Calculated properties

AM05 predicts that KRhTe₂ (P3̄m1, #164) has a theoretical band gap of 0.52 eV.
PBEsol+DMFT predicts that LiYRhSb (F4̄3m, #216) has a theoretical band gap of 0.74 eV.
vdW-DF2 gives Au₂AgPd₃In₂ (C222, #21) a theoretical band gap of 0.00 eV.
r2SCAN+SOC predicts that Ti5V3 (P4/mmm) has a theoretical band gap of 0.00 eV.
r²SCAN predicts that YRu₂GeP (I4mm, #107) has a theoretical band gap of 0.00 eV.
QSGW predicts that SrWO4 (R-3m) has a theoretical band gap of 3.57 eV.
WC predicts that ordered Hf₀.₅Zr₀.₅Mo (P4/mmm, #123) has a theoretical band gap of 0.00 eV.
HSEsol gives Ge₃P₄ (P4̄3m, #215) a theoretical band gap of 0.72 eV.
r²SCAN gives BaZn₂Ni (R3m, #160) a theoretical band gap of 0.00 eV.
DFT-LDA predicts that cubic Cs₂AgBiBr₆ (at 6 GPa) has a theoretical band gap of 0.86 eV. Measurements on Cs2AgBiBr6 (double perovskite, Fm-3m) find a band gap of 2.19 eV (earlier high-pressure experiment).
PBEsol+DMFT gives PdPt₂Sb₂ (R3̄m, #166) a theoretical band gap of 0.00 eV.
DFT-LDA predicts that Ba2CaO3 (Immm) has a theoretical band gap of 1.98 eV.